With DFT-PBEsol, we obtain for the lead zirconium titanium oxide Pb$_{3}$ZrTi$_{2}$O$_{9}$ (space group Cmmm) a volume per atom of 12.8 Å^3/atom.
Calculations on LiCdC12 (space group P6/mmm) with DFT (r2SCAN) (remark: doubtful: it relaxed to a cell whose proportions differ from the given one's by over 8%) yield a volume per atom of 12.2 Å^3/atom.
Calculations on Fe4Co3Ni (space group Im-3m) (-1% uniaxial strain along [111]) with DFT-PBE yield a volume per atom of 11.4 Å^3/atom.
Calculations on the barium strontium titanium oxide BaSrTi$_{2}$O$_{6}$ (space group Cm) (+1.5% biaxial strain in the (001) plane) with rigid-ion Morse (force field) (remark: doubtful) yield a volume per atom of 12.6 Å^3/atom.
With DFT-PBEsol, we obtain for the iron nickel oxide FeNi$_{2}$O$_{3}$ (space group P$\bar{3}$m1) (-0.8% biaxial strain in the (10-10) plane) (remark: not the ground state) a volume per atom of 9.0 Å^3/atom.
With DFT-PBE, we obtain for ferberite (FeWO$_{4}$) (space group P2/c) (spins ferromagnetic) a volume per atom of 11.3 Å^3/atom. As measured, FeWO4 (P2/c) has a volume of 11.13 Å³/atom (diffraction).
Calculations on InAl (space group R-3m) with DFT-PBE yield a volume per atom of 22.4 Å^3/atom.
Calculations on the ruthenium germanide RuGe (space group P6$_{3}$/mmc) (started as wurtzite) with PET-OMat-S (machine-learned potential) yield a volume per atom of 18.9 Å^3/atom.